DFT results

* Cs3Br2I in P-3m1: SevenNet-0 (machine-learned potential) lowest zone-center optical phonon frequency (negative if imaginary) 30.50 1/cm
* BaAuSn in P-6m2: DFT-PBEsol lowest zone-center optical phonon frequency (negative if imaginary) 73.02 1/cm
* CuSiS3 in C2/m: r²SCAN+rVV10 lowest zone-center optical phonon frequency (negative if imaginary) 60.53 1/cm
* Al4BAs5 in R3m: PET-OMat-S (machine-learned potential) lowest zone-center optical phonon frequency (negative if imaginary) 51.36 1/cm
* M-type LuTaO4, biaxially strained by -1.6% in the (001) plane: DFT (r2SCAN) lowest zone-center optical phonon frequency (negative if imaginary) 112.2 1/cm, orientationally averaged electronic relative permittivity εr,∞ 4.453, static refractive index n(0) averaged over directions 2.110; vs lab value: unstrained LuTaO4 (M'-type fergusonite, P2/a, P2/c): electronic permittivity 4.18 (ceramic, 300 K, infrared reflectivity fit)
* Zn2InGa3O8 in R-3m: DFT (r2SCAN) lowest zone-center optical phonon frequency (negative if imaginary) 105.7 1/cm, orientationally averaged electronic relative permittivity εr,∞ 3.966, static refractive index n(0) averaged over directions 1.992
* InGaBSb3 in Cc: DFT (r2SCAN) lowest zone-center optical phonon frequency (negative if imaginary) 49.51 1/cm
* α-HgS, biaxially strained by -0.8% in the (11-20) plane: rVV10 lowest zone-center optical phonon frequency (negative if imaginary) 35.80 1/cm